Calculations on Si41C39 in Cm with r2SCAN yield a G of 193 GPa and a tensile modulus of 449 GPa.

With r2SCAN, we obtain for Li4Mg24Zn8Hf3O40 in No. 1 a G of 103 GPa and a tensile modulus of 253 GPa.

Calculations on Ca6HfO8 in Fm-3m with r2SCAN yield a G of 74 GPa and a tensile modulus of 181 GPa.

With r2SCAN, we obtain for Sn(PO4)(OH)·H2O in No. 2 a G of 28 GPa and a tensile modulus of 72 GPa.

With r2SCAN, we obtain for fluorite-type CuAl2 a G of 62 GPa and a tensile modulus of 156 GPa. In experiments on CuAl2 (I4/mcm), the shear modulus is 41.4 GPa (4.2 K, ultrasonic pulse-echo) and the Young's modulus is 103 GPa.

With r2SCAN, we obtain for LiBaCuS2 in No. 70 a G of 32 GPa and a tensile modulus of 82 GPa.

With r2SCAN+rVV10, we obtain for BaHfN2 in No. 129 a G of 45 GPa and a tensile modulus of 120 GPa.

Calculations on CoBe4Al in No. 216 with r2SCAN yield a G of 176 GPa and a tensile modulus of 386 GPa.

With r2SCAN, we obtain for PdAg4Au7 in No. 156 a G of 25 GPa and a tensile modulus of 72 GPa.

Calculations on Ti11Si5 in No. 38 with r2SCAN yield a G of 78 GPa and a tensile modulus of 196 GPa.

With PBEsol, we obtain for Sn5Sb6 in R-3m a G of 23 GPa and a tensile modulus of 61 GPa.

With r2SCAN, we obtain for AcPbGe in Cmcm a G of 25 GPa and a tensile modulus of 64 GPa.

Calculations on Na2CdSnSe4 in No. 82 with r2SCAN+rVV10 yield a G of 5 GPa and a tensile modulus of 14 GPa.

With r2SCAN+rVV10, we obtain for In32GeBi30Te in Pmm2 a G of 14 GPa and a tensile modulus of 38 GPa.

With r2SCAN, we obtain for Hf5Ta3W4C12 in No. 12 a G of 223 GPa and a tensile modulus of 543 GPa.

With LDA, we obtain for Hf15NbGe16 in No. 8 a G of 79 GPa and a tensile modulus of 201 GPa.